DFT results

Within optB86b-vdW, cubic AlMgPt6 [Fm-3m, #225] is found to have an enthalpy of formation of -0.6 eV per atom.

orthorhombic Mg3HgSeTe3 [Amm2, #38] was studied in MS0, where its electron band mass equals 0.13 m_0.

Within DFT-HSE06, tetragonal GaInBa6O10 [I-42m, #121] (+3% biaxial strain in the (001) plane) is found to have a DOS near EF (about ±0.4 eV) of 0.827 states/eV per atom, a total energy per atom referenced to zero strain of 9.640 meV per atom and an average of the two in-plane principal stresses (tension taken as positive) of 2.704 GPa.

Within DFT-r2SCAN, WV3C4 [Amm2] (on the lattice of WSi3C4) is found to have a mean nearest-neighbour distance of 1.923 Å and an average nearest-neighbor distance at the 4-coordinate V site of 1.919 Å.

Within DFT-r2SCAN, cubic Rh4Ti3HfAs4 [P-43m, #215] is found to have an enthalpy of formation of -1.0 eV per atom.

Within HISS, tetragonal AgLuO [P4/nmm, #129] is found to have a calculated electronic band gap of 0.0 eV.

Within TM, cubic PtTiSi [F-43m, #216] is found to have a cell volume per atom of 17 Å³/atom.

Within DFT-r2SCAN, BaAgSeF [P4/nmm] is found to have a lowest optical-branch frequency at the BZ center (negative for an imaginary mode) of 49.14 cm-1.

Within HSEsol, rhombohedral Au2InSb [R-3m, #166] (+2.4% uniaxial strain along [1-100]) is found to have a cell volume per atom of 22 Å³/atom.

As measured, unstrained SnO2 (P42/mnm) has a band gap of 3.6 eV (0 K). Within DFT-PBEsol, rutile SnO2 [P4_2/mnm, #136] (+1% biaxial strain in the (100) plane) is found to have a calculated direct gap Eg,dir of 0.778 eV.

Within DFT-r2SCAN, rhombohedral Mg7Se2Te5 [R3m, #160] is found to have a calculated density of 3.634 g/cm^3, a mean nearest-neighbour distance of 2.699 Å, an a-axis lattice constant of 4.464 Å, a lattice constant c of 76.73 Å and an average nearest-neighbor distance at the 4-coordinate Mg site of 2.738 Å.

Experimentally, unstrained SrSe (Fm-3m) has a smallest direct gap of 4.47 eV (single crystal, optical spectra). hexagonal SrSe [P6_3/mmc, #194] (on the lattice of SrTe) was studied in DFT-HSE06, where its calculated direct gap Eg,dir equals 2.845 eV.

trigonal Sn2Ir2Cd [P-3m1, #164] was studied in PBEsol+SOC, where its DOS near EF (about ±0.2 eV) equals 0.457 states/eV per atom.

tetragonal IrLaYSr2 [P4/mmm, #123] was studied in DFT-HSE06, where its cell volume per atom equals 39 Å³/atom.

Within DFT-PBEsol, tetragonal BaFr2Cl4 [I4/mmm, #139] is found to have a lowest optical-branch frequency at the BZ center (negative for an imaginary mode) of -38.22 cm-1, an ε∞ (isotropic average) of 2.550, a mean long-wavelength refractive index of 1.597 and a Δn (ne − no) of 0.033.

tetragonal Rh2FeTa [P4/mmm, #123] (on the lattice of TaRuRh2) was studied in DFT-HSE06 (remark: doubtful; without LO-TO splitting), where its highest Γ-point phonon frequency equals 259 cm-1.